First-principles data

Crystal & Symmetry & System & expt. & Functional & Result \\
\hline
Al$_{2}$ZnAu$_{3}$ & P4/mmm & - & - & GAM & lowest optical-branch frequency at the BZ center (negative for an imaginary mode) 59.37 cm-1 \\
TiTaAlC & P-3m1 & - & - & r²SCAN & volume per atom 14.1 Å^3/atom \\
zirconium disilicide & Cmcm & - & volume = 16.79 Å³/atom (diffraction) & HSE12s+SOC & volume per atom 16.5 Å^3/atom \\
Cu$_{3}$Ta & P$\bar{6}$m2 & - & - & HSE06 & calculated bandgap 0.00 eV \\
ZnCaRb$_{2}$F$_{6}$ & Fm$\bar{3}$m & - & - & PBEsol & isotropic shear modulus μ (Hill approximation) 30.56 GPa; Young's modulus (Voigt–Reuss–Hill average) 79.27 GPa; c$_{11}$ 117.8 GPa; c$_{12}$ 38.61 GPa; c$_{44}$ 25.67 GPa \\
In$_{2}$ZnCu$_{2}$Se$_{5}$ & Cm & - & - & MACE-MPA-0+D3(BJ) (machine-learned potential) & bulk modulus B 61 GPa \\
Pt$_{5}$Ti & Cmmm & - & - & PBEsol & lowest optical-branch frequency at the BZ center (negative for an imaginary mode) 97.10 cm-1 \\
gallium arsenide & - & uniaxially strained by +4.5% along [001], zero transverse strain & - & PET-OMat-S (machine-learned potential) & E$_{strain}$ 14.26 meV/atom; uniaxial stress σ (positive in tension) 4.130 GPa \\
BiAgO$_{2}$ & C2/m & - & - & SevenNet-l3i5 (machine-learned potential) & volume per atom 19.2 Å^3/atom \\
Na2ThP2 & P-3m1 & +4.5% uniaxial strain along [0001] & - & r²SCAN & volume per atom 25.3 Å^3/atom \\
Al$_{3}$N$_{2}$As & I$\bar{4}$m2 & constrained to the Ga$_{3}$N$_{2}$As lattice & - & HSE06 & calculated bandgap 0.00 eV \\
ordered In$_{0.6}$Al$_{0.4}$As & R3m & +4.5% [0001] uniaxial strain & - & r2SCAN50 & calculated bandgap 2.90 eV \\
Mg$_{5}$SrP$_{4}$ & P$\bar{3}$m1 & - & - & SG4 & c$_{13}$ 33.01 GPa; c$_{33}$ 102.4 GPa; c$_{44}$ 40.61 GPa; Poisson's ratio (Voigt–Reuss–Hill average) 0.259; speed of sound (longitudinal, polycrystalline) 6.409 km/s; polycrystalline shear wave velocity 3.657 km/s \\
InSbO3 & R3m & at 1.5 GPa & - & HSE06 & calculated bandgap 4.41 eV \\
ordered In$_{0.4}$Al$_{0.6}$N & R3m & under 15 GPa pressure & - & PBEsol & volume per atom 11.5 Å^3/atom \\
Cu$_{4}$NbIn & F$\bar{4}$3m & - & - & PET-OMat-S (machine-learned potential) & formation enthalpy 0.11 eV per atom \\
GaInTe$_{3}$ & P2$_{1}$/m & - & - & rVV10 & lowest optical-branch frequency at the BZ center (negative for an imaginary mode) 24.27 cm-1 \\
AuSr$_{2}$As & Fm$\bar{3}$m & - & - & PBEsol & calculated minimum direct energy gap 0.748 eV \\
NaScSe2 & P-3m1 & - & - & SevenNet-0 (machine-learned potential) & volume per atom 23.6 Å^3/atom \\
Ag$_{2}$Te$_{2}$Se & C2/m & - & - & optB88-vdW & Debye temperature from elastic wave velocities 113.7 K \\
potassium sodium niobate & Pm & -1.5% (001) biaxial strain & - & DD-PBE0 & calculated bandgap 3.83 eV \\
Cu2TeBr6 & R-3 & +2.4% uniaxial strain along [1-100], other dimensions held & - & r2SCAN+D3(BJ) & calculated bandgap 1.37 eV \\
calcium indate & Cmcm & - & - & PBEsol & volume per atom 12.6 Å^3/atom \\
TiGe & P4/mmm & - & - & PBEsol & DOS within ~0.2 eV of E$_{F}$ 0.792 states/eV per atom \\